Q: What does HSE06@PBE give for Sn3S2Se4 (C2/m)?
A: The calculated smallest direct gap is 1.486 eV.

Task: estimate the PBEsol result for a (0001)-oriented slab of CuAg2 (about 13 Å thick ({111} on the underlying cubic axes), with Mg for the outermost Ag).
Answer: mean distance to the nearest neighbour 2.692 Å, height between the outermost atoms 11.03 Å and distance from a replaced site to the nearest atom of the rest of the film 2.718 Å

Task: estimate the r2SCAN result for the Sn2Cu2La (1 0 0) surface (P4/nmm) (6.8 Å film) (remark: doubtful: it includes the strain energy of another functional's geometry).
Answer: surface energy 1.1 J/m²

Task: estimate the PBEsol result for the Rh2NdSi2 (1 0 0) surface (I4/mmm) (4.0 Å film).
Answer: mean distance to the nearest neighbour 2.450 Å, distance between the film's outermost nuclei 2.180 Å and shortest distance between two atoms 2.323 Å

Task: estimate the r2SCAN+D3(BJ) result for H2CdO2 (P-3m1) (under +1% of biaxial strain in the (0001) plane (on the ordered crystal's own axes)).
Answer: calculated widest gap near the Fermi level 2.123 eV and calculated gap between filled and empty levels 2.123 eV
Experiment gives H2CdO2 (P-3m1) a band gap of 4.45 eV (nanostructure, 40 nm, optical absorption).

Q: What does LAK give for Cd2MgTe2S (Imm2) (remark: doubtful)?
A: The hole mass (harmonic mean over directions) is 0.590 m_e.

Task: estimate the PBE+D3(BJ) result for Sb substituting for Te (site 1 of 8) in WMo3Te8 (Pm) (6.25% Sb).
Answer: lattice constant a 6.344 Å, lattice constant b 3.465 Å, lattice constant c 13.14 Å, mean distance from the doped site to its 3 nearest neighbours 2.792 Å and change in volume per atom -0.600 %

Task: estimate the r2SCAN+rVV10 result for Ir3PdSi8 (Cmmm) (remark: doubtful: it includes the strain energy of another functional's geometry).
Answer: formation energy -0.5 eV per atom

Q: What does LDA give for the β-yttrium disilicate (1 1 0) surface (C2/m) (5.4 Å film)?
A: The ionization energy is 6.3 eV.

Q: What does r2SCAN give for the chromium monosilicide (0 0 1) surface (P213) (9.1 Å film) (remark: doubtful)?
A: The density of states within about 0.2 eV of the Fermi level is 0.930 states/eV per atom.

Task: estimate the PBE result for a neutral Si-on-Hf antisite in HfPtSi (Pnma) (24-atom cell, from the pure elements).
Answer: formation energy 4.0 eV

Task: estimate the r2SCAN result for a neutral O interstitial in NaAlSi (P4/nmm) (24-atom cell).
Answer: density of states within about 0.4 eV of the Fermi level 0.128 states/eV per atom

Task: estimate the PBEsol result for a neutral Cd vacancy in SrCd2As2 (P-3m1) (under +1.2% of biaxial strain in the (0001) plane (on the ordered crystal's own axes), 30-atom cell) (remark: doubtful: the moment doesn't fit the electron count, so bands are partly filled on this k-mesh).
Answer: net spin moment of the cell 0.516 μB and largest spin moment on one atom 0.042 μB

Task: estimate the PET-OMat-S (machine-learned potential) result for Ni3Co3Sb2 (P4mm).
Answer: shear modulus (Hill average) 87.11 GPa, Young's modulus (Hill average) 224.3 GPa, elastic constant C11 277.1 GPa, elastic constant C12 125.4 GPa, elastic constant C13 129.2 GPa and elastic constant C33 262.8 GPa

Task: estimate the PBE result for the PtCo2Fe (1 1 0) surface (Pmmm) (4.2 Å film).
Answer: magnetic moment 1.7 μB per atom

Q: What does PBE+D3(BJ) give for a 2D sheet of Sb2Se2Te (R3m) (3 layers) (remark: doubtful)?
A: The ionization energy is 5.4 eV.

Q: What does LDA give for chalcopyrite silver gallium sulfide?
A: The calculated band gap is 0.8 eV.
Experiment gives it a band gap of 2.73 eV.

Q: What does PET-MAD-S 1.6 (machine-learned potential) give for the Nb2TiCN2 (0 1 0) surface (Imm2) (8.7 Å film)?
A: The surface energy is 1.3 J/m².

Q: What does r2SCAN give for the (010) surface of WMo (Cmmm) (4.5 Å film)?
A: The surface energy is 3.2 J/m².

Task: estimate the LDA result for L12 PtFe3 (Pm-3m).
Answer: density of states within about 0.4 eV of the Fermi level 1.362 states/eV per atom, spin polarisation near the Fermi level -13.91 % and largest spin moment on one atom 2.400 μB
Experiment gives it an ordered moment of 2.7 μB (ordered fcc, for Fe).

Q: What does PBEsol give for hafnium(IV) nitride (I-43d)?
A: The shear modulus (Hill average) is 24.52 GPa, the Young's modulus (Hill average) is 69.46 GPa, the elastic constant C11 is 149.6 GPa, the elastic constant C12 is 132.0 GPa, the elastic constant C44 is 47.16 GPa and the Poisson's ratio (Hill average) is 0.416.

Task: estimate the SevenNet-0 (machine-learned potential) result for arsenic on a lattice site in phosphorus (Cmce) (1 in 24) (remark: doubtful: it includes the strain energy of another functional's geometry).
Answer: substitution energy 0.1 eV

Q: What does r2SCAN give for the zinc oxide (1 1 0) surface (P42/mnm) (13.7 Å film)?
A: The calculated band gap is 1.4 eV.
As measured, bulk ZnO (P63mc) has a band gap of 3.2 eV (bulk).

Q: What does PBEsol+D3 give for a sheet of LiO4I (I41/a) (1 layer)?
A: The cleavage energy is 0.8 J/m².